Calculated properties

InRhK2H6 [R3m, No. 160] / hybrid DFT (HSE06) / V/N 15.6 Å³ per atom
Ni2La3B2N3 [I4/mmm, No. 139] / DFT (r2SCAN) / V/N 14.1 Å³ per atom; vs measured: volume = 14.30 Å³/atom (diffraction)
HgIF [Pmmn, No. 59] / r²SCAN+D4 / V/N 27.1 Å³ per atom
Ga5Sm3PbO14 [P3, No. 143] / DFT (r2SCAN) / V/N 12.9 Å³ per atom
ZrI [P4/nmm] / rev-vdW-DF2 / V/N 27.2 Å³ per atom
CsSn(CO3)F [Cm] / DFT (r2SCAN) / V/N 19.5 Å³ per atom
Co2Ni3B4 [Immm] / DFT (r2SCAN) / V/N 8.3 Å³ per atom
Nb3Re2 [P4/mmm] / DFT (r2SCAN) / V/N 16.6 Å³ per atom
ScTeCl [Pmmn, No. 59] / r²SCAN+D4 / V/N 28.9 Å³ per atom
NbBaO2N [Pmc21, No. 26] / DFT (PBEsol) / V/N 14.0 Å³ per atom
TlAu3Si [Amm2, No. 38] / DFT (r2SCAN) / V/N 21.7 Å³ per atom
Ni3Ga2Al [P6/mmm] / DFT (r2SCAN) / V/N 13.8 Å³ per atom
NaCs2SbS4 [C2, No. 5] / r²SCAN+rVV10 / V/N 34.0 Å³ per atom
tetragonal bismuth oxychloride / optB86b-vdW / V/N 18.8 Å³ per atom; vs measured: volume = 18.52 Å³/atom (diffraction)
brookite titanium dioxide / DFT (r2SCAN) / V/N 10.7 Å³ per atom; vs measured: volume = 10.72 Å³/atom (diffraction)
rhombohedral antimony triiodide / r²SCAN+rVV10 / V/N 41.1 Å³ per atom; vs measured: volume = 42.20 Å³/atom (diffraction)
CuLuPbSe2S [Pnma, No. 62] / DFT (r2SCAN) / V/N 23.7 Å³ per atom
wurtzite-derived Mg2SbN3 [Cmc21] / r²SCAN+rVV10 / V/N 13.4 Å³ per atom
RbInC2O6 [R-3, No. 148] / hybrid DFT (HSE06) / V/N 14.3 Å³ per atom
YSc2Zr2Si3 [Cmcm] / DFT (r2SCAN) / V/N 20.2 Å³ per atom
Ca2TiO4 [P21/c] / DFT (r2SCAN) / V/N 12.4 Å³ per atom
PbSb2S4 [R-3m] / hybrid DFT (HSE06) / V/N 26.7 Å³ per atom
Os3O3Br4Cl2 [Immm, No. 71] / optB86b-vdW / V/N 20.2 Å³ per atom
MgLi2I4 [Pmn21, No. 31] / r²SCAN+rVV10 / V/N 35.6 Å³ per atom